Computed values

Crystal, Space group, Case, measured, Functional, Remark, Result
Ruddlesden-Popper Ni2K3F7, -, "selenium-for-fluorine substitution (site 3 of 3), 1 in 14", -, r2SCAN0, not the ground state; doubtful, calculated largest eigenvalue gap in the neighborhood of the Fermi level 2.434 eV
CdSrSbBr, #166, -, -, HSE06+D3(BJ), -, calculated largest eigenvalue gap in the neighborhood of the Fermi level 1.007 eV; calculated highest occupied to lowest unoccupied eigenvalue gap 1.007 eV
CdAt2, R-3m, "neutral Cd vacancy (site 1 of 2), 24-atom cell", -, rVV10, -, calculated largest eigenvalue gap in the neighborhood of the Fermi level 0.952 eV; calculated highest occupied to lowest unoccupied eigenvalue gap 0.000 eV
SbTaO4, Pnna, "W substituting for Ta, 1 in 8", "undoped SbTaO4 (Pna21): band gap = 3.7 eV (powder, diffuse reflectance)", HSE, -, calculated largest eigenvalue gap in the neighborhood of the Fermi level 2.130 eV; calculated highest occupied to lowest unoccupied eigenvalue gap 1.165 eV; M_tot per cell 1 μ_B; largest local spin magnetic moment μ_spin 0.466 μ_B
tetragonal YNbO4, I41/a, -, "YNbO4 (C2/c): band gap = 4.1 eV (powder, absorption edge and luminescence excitation)", HSE12, -, calculated largest eigenvalue gap in the neighborhood of the Fermi level 6.062 eV; calculated highest occupied to lowest unoccupied eigenvalue gap 6.062 eV
PbSn4S5, I4, "neutral S vacancy (next to 1 Pb and 5 Sn), 30-atom cell", -, HSE, "doubtful: the cells may differ in a second way, such as a distortion that only some of them made, so their differences needn't come from the stated change", calculated largest eigenvalue gap in the neighborhood of the Fermi level 0.422 eV; calculated highest occupied to lowest unoccupied eigenvalue gap 0.422 eV
zirconium germanate (ZrGeO4), #88, "silicon-for-oxygen substitution, 12.5% Si", -, HISS+SOC, -, calculated largest eigenvalue gap in the neighborhood of the Fermi level 3.631 eV; calculated highest occupied to lowest unoccupied eigenvalue gap 3.631 eV
ordered Ba0.75Sr0.25O, #65, -, -, GGA-PBEsol, -, calculated largest eigenvalue gap in the neighborhood of the Fermi level 1.906 eV; calculated highest occupied to lowest unoccupied eigenvalue gap 1.906 eV